At the DFT-r2SCAN level, ErMgIn (P-62m, no. 189) shows a density of 6.87 g/cm³, an energy above competing phases of -86 meV/atom and a states at Fermi level of 0.13 per eV per atom.

At the r2SCAN+rVV10 level, BaMg2P2 (P-3m1, no. 164) shows a static dielectric constant of 14.0.

At the DFT-r2SCAN level, CeCl2F6 (Cm, no. 8) shows a formation energy of -2.32 eV per atom.

Measurements on PbO (P4/nmm) find a volume of 19.64 Å³/atom (diffraction). According to DFT-r2SCAN, lead monoxide (P2_13, no. 198) has a volume of 19.8 Å³ per atom.

At the r2SCAN+rVV10 level, B2SeS (R3m) shows an electron effective mass of 0.43 electron masses.

At the r2SCAN+rVV10 level, rock-salt SnAs (Fm-3m) shows a volume of 23.4 Å³ per atom.

At the DD-r2SCANH level, NaCaBO3 (P6_3/m, no. 176) shows an excess of the least direct gap over the band gap by DD-r2SCANH of 0.00 eV.

At the r2SCAN+rVV10 level, CsBiS2 (R-3m, no. 166) shows a lowest optical vibration at Γ of 41 cm⁻¹, a highest vibration at Γ, with the longitudinal shift of 265 cm⁻¹ and a mean frequency of the polar vibrations of 56 cm⁻¹.